PW91 predicts that a neutral Ir-on-Si antisite defect (IrSi) in iridium monosilicide (P2<sub>1</sub>3, cubic) (Ir-rich limit, 32-atom supercell) (remark: doubtful: it includes the strain energy of another functional's geometry) has an E<sub>form</sub> of 1.65 eV.
DFT-r2SCAN gives the (110) facet of antifluorite potassium monoxide (11.2 Å thick film) a surface formation energy of 0.40 J m⁻².
DFT-r2SCAN gives the (101) facet of argutite (germanium oxide) (7.3 Å thick film) a surface formation energy of 1.77 J m⁻².
HSE06+D3(BJ) gives the (110) facet of magnesium monoxide (F-43m, cubic) (6.5 Å thick film) a VBM depth below vacuum of 6.68 eV. When MgO (Fm-3m) is measured, the ionisation energy is 9.1 eV (UPS).
PBEsol0 predicts that Al<sub>2</sub>BiScO<sub>6</sub> (R3, rhombohedral) has a computed largest E<sub>g</sub> near the Fermi energy of 4.800 eV and a computed E<sub>LUMO</sub> − E<sub>HOMO</sub> of 4.800 eV.
DFT-PBE gives the (100) facet of HgCd<sub>4</sub>S<sub>5</sub> (I-4m2, tetragonal) (4.2 Å thick film) an EA of 4.08 eV.
DFT-PBEsol predicts that MoNbN<sub>2</sub> (P-6m2, hexagonal) has a volume of 10.3 Å³ per atom.
DFT-PBE predicts that the (110) facet of NiNbSi (F-43m, cubic) (8.0 Å thick film) has a density of states within about 0.2 eV of the Fermi energy of 0.465 states/eV per atom.
DFT-PBEsol predicts that Nb<sub>2</sub>ZrHf<sub>3</sub>N<sub>6</sub> (P3m1, trigonal) has a density of states within about 0.4 eV of the Fermi energy of 0.336 states/eV per atom.
DFT-r2SCAN gives Ca3Ag2AuPSb2 (Pm) a mixing enthalpy with respect to P-6 Ca<sub>3</sub>Ag<sub>3</sub>PSb<sub>2</sub> and P-6 Ca<sub>3</sub>Au<sub>3</sub>PSb<sub>2</sub> of 0.645 meV/atom.
DFT-PBE predicts that Nb substituting for Ta (NbTa) in TaHfSi (Fmmm, orthorhombic) (doped with 8.33% niobium) has a lattice parameter along the a axis of 5.157 Å, a lattice constant b of 8.827 Å, a lattice parameter c of 9.119 Å, a mean distance between the dopant and its 15 nearest neighbours of 3.096 Å and a relative change in volume per atom of 0.065 %.
DFT-PBEsol predicts that the (10-10) facet of cadmium(II) sulfide (P6<sub>3</sub>mc, hexagonal) (7.3 Å thick film) (remark: doubtful: it includes the strain energy of another functional's geometry) has a surface formation energy of 0.44 J m⁻².
DFT-PBE predicts that WC-type tantalum(III) nitride has a lattice parameter along the a axis of 2.950 Å, a lattice parameter c of 2.898 Å, a density of 14.82 g/cc, a ⟨d<sub>NN</sub>⟩ of 2.236 Å and a smallest interatomic separation of 2.236 Å. When TaN (P-6m2) is measured, a = 2.934, c = 2.883 Å (powder XRD refinement). When TaN (phase not stated) is measured, the density is 13.7 g/cm³ (bulk).
DFT-PBEsol predicts that Zn<sub>2</sub>MgO<sub>3</sub> (Cm, monoclinic) has a computed largest E<sub>g</sub> near the Fermi energy of 1.397 eV and a computed E<sub>LUMO</sub> − E<sub>HOMO</sub> of 1.397 eV. Experimentally, Zn2MgO3 (alloy, P63mc) has a band gap of 3.99 eV (film, optical transmission).
optB88-vdW predicts that a 2D sheet of zirconium(IV) telluride (P-3m1, trigonal) (2-layer) has a density of states within about 0.2 eV of the Fermi energy of 0.314 states/eV per atom.
DFT-r2SCAN gives Te substituting for Sb (TeSb) (next to 2 Al and 2 Ga) in AlGa<sub>3</sub>P<sub>2</sub>Sb<sub>2</sub> (Cm, monoclinic) (1/8 substitution) a computed largest E<sub>g</sub> near the Fermi energy of 0.456 eV and a computed E<sub>LUMO</sub> − E<sub>HOMO</sub> of 0.000 eV.
DFT-PBE predicts that the (10-11) surface of Cu4Al (R-3m) (9.2 Å film) has an E<sub>vac</sub> − E<sub>F</sub> of 4.23 eV.
PBEsol+D3(BJ) predicts that a 2D sheet of Sn<sub>2</sub>S<sub>3</sub>Se (C2/m, monoclinic) (2-layer) has an EA of 5.20 eV.
DFT-r2SCAN predicts that the (11-20) facet of Al<sub>3</sub>Co (R-3m, rhombohedral) (8.4 Å thick film) has a net magnetic moment μ of 0.29 μB/atom.
PBE+D3(BJ) gives Sn<sub>2</sub>Hf<sub>2</sub>S<sub>3</sub>TeSe<sub>4</sub> (Pm, monoclinic) a computed bandgap energy of 0.00 eV.
DFT-r2SCAN gives the (110) surface of rutile HfO2 (P42/mnm) (13.8 Å film) a surface formation energy of 1.16 J m⁻².
DFT (LDA) predicts that Sn<sub>2</sub>SiGe<sub>3</sub> (P3m1, trigonal) has a density of states within about 0.2 eV of the Fermi energy of 0.036 states/eV per atom.
DFT-PBE gives the (100) facet of Cd<sub>3</sub>STe<sub>2</sub> (I-4m2, tetragonal) (9.1 Å thick film) a ⟨d<sub>NN</sub>⟩ of 2.679 Å, a height difference between the highest and lowest nuclei in the film of 7.382 Å and a smallest interatomic separation of 2.513 Å.
DFT-PBEsol predicts that a (101)-oriented film of CoMo (roughly 8 Å in thickness, a {111} face of the cubic parent, outermost cobalt substituted with rhodium) has a ⟨d<sub>NN</sub>⟩ of 2.555 Å, a vertical distance between the top and bottom atoms of 6.479 Å and a distance from a substituent to the closest unsubstituted atom of the slab of 2.599 Å.